Computed values

1. S1 Se5 Sn2 Te1 in Cm: r2SCAN+D3(BJ) V/N 26.5 Å³ per atom
2. Al1 Na1 O2 in I-42d: LDA V/N 11.7 Å³ per atom
3. Au2 Mg1 Sc1 Si2 in P-6m2: MACE-MPA-0 (machine-learned potential) V/N 17.7 Å³ per atom
4. Ba1 La1 Si2 Zn2 in P-3m1, -1% equibiaxial strain in (0001): SevenNet-l3i5 (machine-learned potential) V/N 24.4 Å³ per atom
5. ordered GaTe0.5S0.5 in P63mc, 3 GPa: r2SCAN+D3(BJ) V/N 23.9 Å³ per atom
6. Cd1 Mg1 Se3 Zn1 in Imm2: HSE06 V/N 26.1 Å³ per atom
7. In1 Ir2 Y2 in Immm, +1.5% equibiaxial strain in (100): PBEsol V/N 21.2 Å³ per atom
8. NaLiTlSb in R3m: r²SCAN V/N 29.2 Å³ per atom
9. Ag1 Cu2 Zn1 in P4/mmm: r2SCAN+rVV10 V/N 13.2 Å³ per atom
10. ScIn2N3 in P-3m1, -1% biaxial strain in the (0001) plane: PBEsol V/N 11.9 Å³ per atom
11. Co1 K1 O2 in P4/nmm: rev-vdW-DF2+U (remark: not the ground state) V/N 14.3 Å³ per atom [experiment: volume = 14.36 Å³/atom (diffraction)]
12. Ge in P42/mnm: r²SCAN V/N 26.0 Å³ per atom [experiment: Ge (Fd-3m): volume = 22.63 Å³/atom (diffraction)]